Calculations on Ta2NbBi (space group I4/mmm) with r²SCAN+rVV10 yield an average volume per atom of 22.0 A^3/atom.
With r2SCAN, we obtain for magnesium tetrafluoroborate (space group R-3) an average volume per atom of 12.4 A^3/atom.
Calculations on Hg<sub>2</sub>CrO<sub>5</sub> (space group P2<sub>1</sub>/m) with r²SCAN+U yield an average volume per atom of 15.8 A^3/atom.
With r2SCAN, we obtain for Ca3SbAs (space group Pnma) an average volume per atom of 29.6 A^3/atom.
With r2SCAN, we obtain for BaCuAs (space group P63/mmc) an average volume per atom of 25.1 A^3/atom.
Calculations on diindium pentatelluride(I) with r²SCAN+rVV10 yield an average volume per atom of 35.1 A^3/atom. As measured, In2Te5 (C2/c) has a volume of 35.19 Å³/atom (diffraction).
With r2SCAN, we obtain for cobalt diphosphide (space group P2<sub>1</sub>/c) an average volume per atom of 12.9 A^3/atom.
With r2SCAN, we obtain for Ca<sub>2</sub>YPd (space group Pnma) an average volume per atom of 30.4 A^3/atom.
Calculations on Nb<sub>5</sub>Sb<sub>4</sub> (space group I4/m) with r2SCAN yield an average volume per atom of 21.5 A^3/atom. In experiments on Nb5Sb4 (I4/m), the volume is 21.02 Å³/atom (diffraction).
With r²SCAN+rVV10, we obtain for Ba<sub>3</sub>In<sub>2</sub>O<sub>5</sub>I<sub>2</sub> (space group I4/mmm) an average volume per atom of 21.7 A^3/atom.
Calculations on BaPdTl (space group C2/m) with r2SCAN yield an average volume per atom of 28.8 A^3/atom.
With r2SCAN, we obtain for TiNbPt<sub>8</sub> (space group Amm2) an average volume per atom of 15.4 A^3/atom.
Calculations on PdCu<sub>5</sub> (space group P-6m2) with PBE yield an average volume per atom of 12.7 A^3/atom.
With PBE, we obtain for Pt<sub>2</sub>Al (space group Fm-3m) an average volume per atom of 16.5 A^3/atom.
Calculations on Ra<sub>3</sub>SiO (space group Pnma) with r²SCAN+rVV10 yield an average volume per atom of 33.5 A^3/atom.
Calculations on Ba4Bi2O (space group I4/mmm) with PBE yield an average volume per atom of 38.0 A^3/atom.